DFT results

SrRh4P3 (space group P4/mmm), S_P (4-fold site), 1 in every 12 substituted by r²SCAN => lattice constant a 3.916 Å, lattice constant c 8.704 Å, mean distance from the doped site to its 4 nearest neighbours 2.381 Å, change in volume per atom 0.270 %
Cs2LiMnH6 (space group P-3m1), O substituting for H, 16.7% O by r²SCAN => lattice constant a 6.305 Å, lattice constant c 4.960 Å, mean distance from the doped site to its nearest neighbour 1.794 Å, change in volume per atom 2.096 %
CaGeO3 perovskite (space group Pnma), Sn substituting for Ge, 1 in 8 by r²SCAN => lattice constant a 5.340 Å, lattice constant b 7.510 Å, lattice constant c 5.299 Å, mean distance from the doped site to its 6 nearest neighbours 2.021 Å, change in volume per atom 2.611 %
Co2AlSi2 (space group P-3m1), Na_Si, doped with 8.33% sodium by r²SCAN => lattice constant a 3.922 Å, lattice constant c 4.639 Å, mean distance from the doped site to its 11 nearest neighbours 2.672 Å, change in volume per atom 2.694 %
Cs2ZnP2Se6 (space group P-1), I_Se (site 1 of 6), 1 in every 24 substituted by GGA-PBEsol => lattice constant a 7.682 Å, lattice constant b 7.652 Å, lattice constant c 12.53 Å, mean distance from the doped site to its nearest neighbour 2.953 Å, change in volume per atom 0.950 %
MoO3-II (space group P21/m), Ag substituting for Mo, 1 in 8 by r2SCAN+rVV10 => lattice constant a 3.881 Å, lattice constant b 3.682 Å, lattice constant c 7.226 Å, mean distance from the doped site to its 4 nearest neighbours 1.992 Å, change in volume per atom 1.569 %
Ti6Ni7 (space group R-3m) by r²SCAN => lattice constant a 4.755 Å, lattice constant c 25.84 Å
ZrIrP (space group P31m) by r²SCAN => lattice constant a 6.411 Å, lattice constant c 3.911 Å
La2CrO6 (space group C2/c), N substituting for O (site 3 of 3), 1 in 24 by HSE => lattice constant a 14.38 Å, lattice constant b 4.416 Å, lattice constant c 8.518 Å, mean distance from the doped site to its 5 nearest neighbours 2.498 Å, change in volume per atom 0.646 %
Ti5Pt3 (space group Cmmm) by r²SCAN => lattice constant a 7.885 Å, lattice constant b 8.213 Å, lattice constant c 3.896 Å
Mg2Hg3S4Se (space group I-4m2) by HSE => lattice constant a 4.162 Å, lattice constant c 29.28 Å, density 5.616 g/cm³, mean distance to the nearest neighbour 2.525 Å, mean distance from S to its 4 nearest neighbours 2.540 Å
alpha-KB3H8 by GGA-PBEsol => lattice constant a 5.149 Å, lattice constant b 7.966 Å, lattice constant c 5.548 Å, β of the conventional cell 93.72 ° [expt.: a = 5.573, b = 8.128, c = 5.323 Å (221 K, synchrotron powder X-ray diffraction, on the paper's own axes)]
CrCo2Ge (space group Fm-3m) by GGA-PBEsol => lattice constant a 5.659 Å, density 8.886 g/cm³, mean distance to the nearest neighbour 2.451 Å, shortest distance between two atoms 2.451 Å
SrCaU2O8 (space group P2/m) by GGA-PBEsol => lattice constant a 6.429 Å, lattice constant b 3.864 Å, lattice constant c 6.697 Å
LuFe2Si2 (space group I4/mmm) by r²SCAN => lattice constant a 3.906 Å, lattice constant c 9.314 Å [expt.: a = 3.875, c = 9.869 Å (powder X-ray diffraction)]
Rh2PtAl4 (space group C2/m) by r²SCAN => lattice constant a 7.285 Å, lattice constant b 4.194 Å, lattice constant c 7.200 Å, density 8.164 g/cm³, mean distance to the nearest neighbour 2.513 Å, mean distance from Rh to its 11 nearest neighbours 2.663 Å
Ga4As3Sb (space group P1) by r²SCAN => lattice constant a 4.079 Å, lattice constant b 7.067 Å, lattice constant c 14.05 Å
chalcopyrite-type CuPN2, Fe_P, 1 in every 8 substituted by r²SCAN => lattice constant a 4.467 Å, lattice constant c 7.848 Å, mean distance from the doped site to its 4 nearest neighbours 1.901 Å, change in volume per atom 2.313 %
Ge2As2Te5 (space group P-3m1) by r2SCAN+rVV10 => lattice constant a 4.115 Å, lattice constant c 16.88 Å [expt.: a = 4.084, c = 17.01 Å (trigonal)]
WMoSe2Te2 (space group Pmm2), Sb substituting for Te (next to 3 W), 1 in 8 by r2SCAN+D3(BJ) => lattice constant a 3.417 Å, lattice constant b 13.61 Å, lattice constant c 5.920 Å, mean distance from the doped site to its 3 nearest neighbours 2.747 Å, change in volume per atom -0.543 %
Cd4Hg3Te7 (space group Imm2) by GGA-PBEsol => lattice constant a 4.602 Å, lattice constant b 4.602 Å, lattice constant c 45.36 Å
wadsleyite (Mg2SiO4) (space group Imma), Sn substituting for Mg (site 2 of 3), 1 in 16 by HSE => lattice constant a 5.755 Å, lattice constant b 11.51 Å, lattice constant c 8.370 Å, mean distance from the doped site to its 6 nearest neighbours 2.335 Å, change in volume per atom 3.043 %
fergusonite YNbO4 (space group C2/c), Bi substituting for Y, 1 in 4 by r²SCAN => lattice constant a 7.116 Å, lattice constant b 11.06 Å, lattice constant c 5.107 Å, mean distance from the doped site to its 8 nearest neighbours 2.426 Å, change in volume per atom 1.855 %
Mg3HgS4 (space group Cmmm), As_S (next to 2 Hg and 4 Mg), 1 in every 16 substituted by r²SCAN => lattice constant a 7.476 Å, lattice constant b 10.82 Å, lattice constant c 3.744 Å, mean distance from the doped site to its 6 nearest neighbours 2.711 Å, change in volume per atom 1.479 %
Si11C (space group P-4m2) by r²SCAN => lattice constant a 3.721 Å, lattice constant c 15.88 Å
AuI (space group C2/m) by rVV10 => lattice constant a 7.677 Å, lattice constant b 5.865 Å, lattice constant c 6.381 Å
La2Sn2O7 (space group Fd-3m), Si_Sn, 1 in every 8 substituted by HSE => lattice constant a 10.61 Å, mean distance from the doped site to its 6 nearest neighbours 1.862 Å, change in volume per atom -2.546 %
Sn2GeSi3C2 (space group Pmm2) by r²SCAN => lattice constant a 3.520 Å, lattice constant b 3.806 Å, lattice constant c 10.78 Å, density 4.809 g/cm³, mean distance to the nearest neighbour 2.183 Å, mean distance from Ge to its 4 nearest neighbours 2.104 Å
Ti4TaAl2C3 (space group R3m), B_C (site 3 of 3), 1 in every 12 substituted by r²SCAN => lattice constant a 3.085 Å, lattice constant c 48.57 Å, mean distance from the doped site to its 6 nearest neighbours 2.159 Å, change in volume per atom 0.769 %
Sr2MgPt2Sn3 (space group Cm) by r²SCAN => lattice constant a 11.59 Å, lattice constant b 4.438 Å, lattice constant c 7.652 Å
Ba2PdCu3Sb4 (space group P-4m2) by r²SCAN => lattice constant a 4.723 Å, lattice constant c 10.70 Å
V6MnCo (space group P4/mmm) by r²SCAN => lattice constant a 4.108 Å, lattice constant c 5.798 Å